Benchmark for Rb2LiNd(BO3)2 (Pbcm)

Volume: calculated: r2SCAN 14.56 Å³/atom | expt.: 14.55 Å³/atom (296 K, diffraction)